Calculated properties

crystal	symmetry	case	method	remark	result	measured
GaSe	-	two-dimensional crystal	DFT-PBEsol	-	lattice constant a 3.752 Å; mean distance to the nearest neighbour 2.455 Å; height between the outermost atoms 4.811 Å; shortest distance from Se to its first shell of neighbours 2.469 Å; longest distance from Se to its first shell of neighbours 2.469 Å	-
O8Ti2VW	No. 21	under uniaxial strain of +2.4% in the [010] direction	DFT-PBEsol	-	net magnetic moment 0.21 μB/atom	-
ordered ZnS0.25Se0.25Te0.5	No. 156	-	MACE-MPA-0 (machine-learned potential)	-	lowest optical phonon at the zone centre (negative if imaginary) 31.13 cm⁻¹	-
LaMg3Si2	No. 191	-	PET-OMAD-S (machine-learned potential)	-	shear modulus (Hill average) 24.99 GPa; Young's modulus (Hill average) 65.17 GPa; elastic constant C11 75.37 GPa; elastic constant C12 45.32 GPa; elastic constant C13 35.98 GPa; elastic constant C33 119.2 GPa	-
ordered In0.25Ga0.375Al0.375N	No. 8	-	DFT-PBE	-	volume 12.3 Å³/atom	-
rock-salt NSc	No. 225	constrained to the HfN lattice	rev-vdW-DF2	-	bulk modulus 196 GPa	NSc (Fm-3m): bulk modulus 221 GPa (powder, synchrotron XRD in a diamond anvil cell to 53.9 GPa)
delafossite CuInO2	No. 166	+1.6% (11-20) biaxial strain	PBEsol+D3	-	volume 13.9 Å³/atom	unstrained CuInO2 (R-3m): volume 13.60 Å³/atom (diffraction)
zinc-blende HgSe	-	-	DFT-PBEsol	-	volume 28.8 Å³/atom	volume 28.07 Å³/atom (diffraction)
fluorite-type H2Lu	-	-0.5% (111) biaxial strain	DFT-PBE	-	lowest optical phonon at the zone centre (negative if imaginary) 948.9 cm⁻¹	-
Ge6TiVW	No. 3	under uniaxial strain of -2.4% in the [010] direction	DFT-PBE	-	calculated band gap 0.00 eV	-
Sb2Th	No. 129	(110)-plane biaxial strain: +1.5%, cell clamped out of plane	DFT-PBEsol	without LO-TO splitting	highest zone-center phonon frequency 142 cm-1	-
InSb	-	under uniaxial strain of +2% in the [001] direction	PET-OMat-S (machine-learned potential)	-	lowest optical phonon at the zone centre (negative if imaginary) 159.7 cm⁻¹	-
Pd2In3	C2/m	at 0.5 GPa	DFT-PBEsol	-	density of states within about 0.2 eV of the Fermi level 0.404 states/eV per atom	-
NaSb	P63/mmc	started as NiAs type	DFT-PBEsol	-	energy relative to the P21/c structure 502.9 meV/atom	-
Y2InGaO6	P-6m2	-	HSE06@PBE	-	calculated band gap 3.67 eV	-
Ba2O6SnTi	No. 123	-1.5% (001) biaxial strain	DFT-PBEsol	-	volume 13.1 Å³/atom	-
PtCuAl	Imma	-	PET-OMat-S (machine-learned potential)	-	formation energy -0.37 eV/atom	-
Te	No. 221	input structure in space group C2/m	DFT (LDA)	-	volume 30.8 Å³/atom	Te (P3221): volume 33.77 Å³/atom (diffraction)
Mo2S8VW	No. 44	-	r2SCAN+D3(BJ)	-	longest distance from W to its first shell of neighbours 2.395 Å	-
rock-salt InN	-	-	MACE-MPA-0 (machine-learned potential)	-	volume 12.9 Å³/atom	InN (P63mc): volume 15.39 Å³/atom (diffraction)
GaSb	-	-	DFT-PBE	-	energy relative to the Pm-3m structure -295.7 meV/atom	-
FeKO6Zr2	No. 38	-	SevenNet-0 (machine-learned potential)	not the ground state	volume 14.7 Å³/atom	-
Ba3O9SnZr2	No. 25	constrained to the Ba3Ti2SnO9 lattice	DFT-r2SCAN	-	hole mass (harmonic mean over directions) 1.330 m_e	-
ordered Ge0.5Si0.5O2	No. 31	-	DFT-PBE	-	calculated band gap 2.93 eV	-
CGe3	No. 11	-	optB86b-vdW	-	density of states within about 0.2 eV of the Fermi level 0.173 states/eV per atom	-
BrGeI	-	two-dimensional crystal, biaxial in-plane strain ε = +1.5%	DFT-PBEsol	-	mean distance to the nearest neighbour 2.873 Å; height between the outermost atoms 3.256 Å; shortest distance from I to its first shell of neighbours 2.979 Å; longest distance from I to its first shell of neighbours 2.979 Å	-
HgZnS2	P63mc	+1.6% uniaxial strain along [11-20]	WC	-	volume 22.6 Å³/atom	-
ε-CW2	-	-	DFT-PBEsol	-	volume 12.3 Å³/atom	-
W5MoN6	Imm2	+1.5% biaxial strain in the (001) plane	PET-OMAD-S (machine-learned potential)	-	volume 10.2 Å³/atom	-
O5Ta2	No. 65	-	DFT-PBE	doubtful	mean electron effective mass 0.41 m_e	-
InLi2Pb	No. 225	-	DFT-PBEsol	-	lowest optical phonon at the zone centre (negative if imaginary) 70.57 cm⁻¹	-
YSc4N5	C2/m	-1% biaxial strain in the (001) plane	PET-OMat-S (machine-learned potential)	-	energy relative to the unstrained cell 3.237 meV/atom; mean in-plane stress, positive in tension -4.290 GPa	-